{"compound": "monoclinic Rb2Np2ZrS6", "space_group": "C2/m, No. 12", "method": "r²SCAN+rVV10", "volume per atom [Å^3/atom]": 29.1}
{"compound": "K2Na4Fe2O5", "space_group": "P42/mnm", "method": "r²SCAN+U", "volume per atom [Å^3/atom]": 16.1}
{"compound": "trigonal SrScPuO6", "space_group": "P-31c, No. 163", "method": "DFT-r2SCAN", "volume per atom [Å^3/atom]": 15.2}
{"compound": "hexagonal MgTi4InN2", "space_group": "P-6m2, No. 187", "method": "DFT-r2SCAN", "volume per atom [Å^3/atom]": 14.5}
{"compound": "Ni3Se4", "space_group": "R-3m", "expt.": "Ni3Se4 (C2/m): volume 16.79 Å³/atom (diffraction)", "method": "r²SCAN+rVV10", "volume per atom [Å^3/atom]": 17.2}
{"compound": "orthorhombic La3NiSn2", "space_group": "Pnma, No. 62", "method": "DFT-r2SCAN", "volume per atom [Å^3/atom]": 29.9}
{"compound": "Zr2AlAs", "space_group": "Amm2", "method": "DFT-r2SCAN", "volume per atom [Å^3/atom]": 18.9}
{"compound": "rhombohedral Sc2Ag2Zn15", "space_group": "R-3m, No. 166", "method": "DFT-r2SCAN", "volume per atom [Å^3/atom]": 15.2}
{"compound": "monoclinic C4H10Cl4NbS2", "space_group": "P21, No. 4", "method": "r²SCAN+rVV10", "volume per atom [Å^3/atom]": 13.8}
{"compound": "NaInCl2F2", "space_group": "P2/c", "method": "DFT-r2SCAN", "volume per atom [Å^3/atom]": 19.3}
{"compound": "orthorhombic RbNp2Cl11", "space_group": "Ibam, No. 72", "method": "r²SCAN+U", "volume per atom [Å^3/atom]": 37.4}
{"compound": "Sc2IrGa", "space_group": "P4/mmm", "method": "DFT-r2SCAN", "volume per atom [Å^3/atom]": 17.6}
{"compound": "rhombohedral Sr2Cu15Ga2", "space_group": "R-3m, No. 166", "method": "DFT-r2SCAN", "volume per atom [Å^3/atom]": 14.4}
{"compound": "trigonal AgCoScCl6", "space_group": "P-31c, No. 163", "method": "r²SCAN+U", "volume per atom [Å^3/atom]": 23.1}
{"compound": "rhombohedral Y4ZnInAl2", "space_group": "R-3m, No. 166", "method": "DFT-r2SCAN", "volume per atom [Å^3/atom]": 24.1}
{"compound": "orthorhombic YScCmSbO7", "space_group": "Imma, No. 74", "method": "DFT-r2SCAN", "volume per atom [Å^3/atom]": 12.9}